Simulation summary

When H14SiC4N2F6 (P-1) is measured, the volume is 8.58 Å³/atom (296 K, diffraction). r2SCAN+rVV10 gives triclinic H14SiC4N2F6 (P-1, No. 2) a mean atomic volume of 7.9 Å^3/atom.
r²SCAN gives orthorhombic GaFeMn (Pnma, No. 62) an average energy of a set of vacancies of 1.64 eV.
r²SCAN predicts that the (111) surface of Ga2Sn2O7 (C2/c) has a surface energy σ of 1.16 J/m2.
the study of a defect (r2SCAN+rVV10, against HSE06's band edges) predicts that Pd on Ag's site in AgPS3 (C2/m) has a ΔH_f of the defect at E_F = E_VBM + E_g/2 in its most favorable growth limit of 1.21 eV.
r2SCAN+rVV10 gives orthorhombic InRhCa(100) (Pnma, No. 62) an electron work function of 2.85 eV.
As measured, MgY6Si2S14 (hexagonal, P63) has a density of 3.745 g/cm³ (single crystal, calculated from X-ray cell). r²SCAN gives trigonal MgY6Si2S14 (P3, No. 143) a theoretical density of 3.68 g/cc, an energy above the convex hull of competing phases of -4 meV/atom and a cohesive energy E_c of 5.28 eV atom⁻¹.
r²SCAN predicts that the neutral Zr vacancy (V(Zr)) in C15 Co2Zr (zirconium-rich environment) has an E_f of 1.24 eV.
r²SCAN gives rhombohedral CaBa2C6O6N6 (R-3, No. 148) a bulk elastic modulus of 59 GPa.
r²SCAN predicts that trigonal Sn2Ti6N(0001) (P-3m1, No. 164) has a surface energy σ of 1.85 J/m2.
the study of adsorption in BEEF-vdW (on RPBE's structures) predicts that monoclinic NiHf2Si2(20-1) (C2/m, No. 12) has a BEEF-vdW error estimate for E_ads(O) of 0.32 eV, a BEEF-vdW error estimate for E_ads(C) of 0.30 eV and a σ_BEEF-vdW(ΔE_ads(C) − ΔE_ads(O)) of 0.38 eV.
r2SCAN+U gives triclinic Mo5Cu4O17 (P-1, No. 2) an enthalpy of formation of -1.60 eV atom⁻¹.
HSE06, as a correction to r2SCAN+rVV10 gives tetragonal InNaTe2(100) (I4/mcm, No. 140) an ionization energy (HSE06) of 5.70 eV and a depth of the HSE06 conduction band edge below the vacuum level at the most stable surface of 4.41 eV.